Simulation summary

Within DFT-HSE06, monoclinic C₂H₈Cl₂CoN₄S₂ (Cc) is found to have a theoretical least direct gap of 3.79 eV.
Li2PuN2 (P-3m1) was studied in DFT-HSE06, where its theoretical least direct gap equals 0.83 eV.
Within DFT-HSE06, monoclinic C₂H₁₀Cl₄CuN₂ (P2₁/c) is found to have a theoretical least direct gap of 2.85 eV.
La7Mo7O30 (R-3) was studied in DFT-HSE06, where its theoretical least direct gap equals 1.14 eV.
Within DFT-HSE06, trigonal NpInLiCl₆ (P3̄1c) is found to have a theoretical least direct gap of 2.12 eV.
RbGeBr3 (R3m) was studied in DFT-HSE06, where its theoretical least direct gap equals 1.26 eV and its theoretical band gap with spin-orbit coupling equals 1.20 eV. As measured, RbGeBr3 (perovskite) has a band gap of 2.74 eV.
monoclinic lead fluoride sulfate (C2/c) was studied in DFT-HSE06, where its theoretical least direct gap equals 5.15 eV, its theoretical band gap with spin-orbit coupling equals 4.54 eV and its theoretical least direct gap with spin-orbit coupling equals 4.67 eV.
Sn2VCl6 (P21/c) was studied in DFT-HSE06, where its theoretical least direct gap equals 2.95 eV and its theoretical band gap with spin-orbit coupling equals 2.86 eV.
double perovskite MnNiSm₂O₆ was studied in DFT-HSE06 (remark: 4f levels left out), where its theoretical least direct gap equals 3.34 eV.
Within DFT-HSE06, K2MnZr3S8 (R3m) is found to have a theoretical least direct gap of 1.65 eV.
Within DFT-HSE06, monoclinic VTiO₄ (P2₁/c) is found to have a theoretical least direct gap of 2.30 eV.
monoclinic C₁₅H₁₄O₇ (P2₁) was studied in DFT-HSE06, where its theoretical least direct gap equals 4.44 eV and its theoretical band gap with spin-orbit coupling equals 4.44 eV.
monoclinic PdMn₂O₆ (C2/m) was studied in DFT-HSE06, where its theoretical least direct gap equals 3.14 eV.
monoclinic Cu₂MoO₇Se (P2₁/c) was studied in DFT-HSE06, where its theoretical least direct gap equals 3.51 eV.
Within DFT-HSE06, cubic trilithium antimonide is found to have a theoretical least direct gap of 3.03 eV, a theoretical band gap with spin-orbit coupling of 0.98 eV and a theoretical least direct gap with spin-orbit coupling of 2.82 eV. In experiments on Li3Sb (Fm-3m), the band gap is 1.25 eV (β). In experiments on Li3Sb (Fm-3m), the smallest direct gap is 3.1 eV (film, optical).
Within DFT-HSE06, triclinic BaFe₂P₂O₈ (P1) is found to have a theoretical least direct gap of 3.65 eV. As measured, BaFe2P2O8 (R-3) has an optical gap of 1.5 eV (optical spectroscopy).
rhombohedral UBi₃Na₃S₈ (R3̄m) was studied in DFT-HSE06, where its theoretical least direct gap equals 2.40 eV.
Within DFT-HSE06, Na2CaZn2Se4 (C2/m) is found to have a theoretical least direct gap of 2.65 eV and a theoretical band gap with spin-orbit coupling of 2.58 eV.
monoclinic BeKCl₃ (C2/m) was studied in DFT-HSE06, where its theoretical least direct gap equals 7.33 eV and its theoretical band gap with spin-orbit coupling equals 7.23 eV.
Within DFT-HSE06, triclinic C₁₄H₁₂Cl₆Si₂ (P1̄) is found to have a theoretical least direct gap of 5.15 eV and a theoretical band gap with spin-orbit coupling of 5.14 eV.
Within DFT-HSE06, triclinic strontium pyrosulfate (P1̄) is found to have a theoretical least direct gap of 7.45 eV and a theoretical band gap with spin-orbit coupling of 7.42 eV.
Within DFT-HSE06, monoclinic UCaTl₂Se₄ (P2/m) is found to have a theoretical least direct gap of 2.08 eV.
Within DFT-HSE06, monoclinic CoMgCuF₆ (C2/c) is found to have a theoretical least direct gap of 4.01 eV.
cubic ReCdRa₂O₆ (Fm3̄m) was studied in DFT-r2SCAN, where its theoretical least direct gap equals 0.16 eV and its theoretical band gap with spin-orbit coupling equals 0.00 eV.
monoclinic Tb₂NdRb₃Se₆ (C2/m) was studied in DFT-HSE06 (remark: 4f levels left out), where its theoretical least direct gap equals 3.14 eV.
Bi4VTe7 (P-3m1) was studied in DFT-HSE06, where its theoretical least direct gap equals 1.00 eV.
Li2WSiN4 (I-4) was studied in DFT-HSE06, where its theoretical least direct gap equals 3.89 eV, its theoretical band gap with spin-orbit coupling equals 3.70 eV and its theoretical least direct gap with spin-orbit coupling equals 3.86 eV.
Within DFT-HSE06, CsTaMoO6 (Imma) is found to have a theoretical least direct gap of 3.51 eV, a theoretical band gap with spin-orbit coupling of 3.45 eV and a theoretical least direct gap with spin-orbit coupling of 3.50 eV.
Within DFT-HSE06, tetragonal magnesium metaniobate (P4₂/mnm) is found to have a theoretical least direct gap of 3.62 eV and a theoretical band gap with spin-orbit coupling of 3.58 eV. Experimentally, MgNb2O6 (Pbcn) has an optical gap of 4.2 eV (single crystal, 15 K, optical absorption edge).
chalcopyrite cadmium silicon diarsenide was studied in DFT-HSE06, where its theoretical least direct gap equals 1.43 eV and its theoretical band gap with spin-orbit coupling equals 1.39 eV. Experiment gives it a band gap of 1.55 eV (chalcopyrite, at Γ) and a band gap of 1.51 eV (chalcopyrite).
Tl4PbSe3 (P4/ncc) was studied in DFT-HSE06, where its theoretical least direct gap equals 0.37 eV, its theoretical band gap with spin-orbit coupling equals 0.07 eV and its theoretical least direct gap with spin-orbit coupling equals 0.07 eV. Measurements on it find a band gap of 0.34 eV (tetragonal, single crystal, ellipsometry / UV-vis diffuse reflectance).
monoclinic NbTiLaO₆ (C2) was studied in DFT-HSE06, where its theoretical least direct gap equals 5.07 eV and its theoretical band gap with spin-orbit coupling equals 4.92 eV.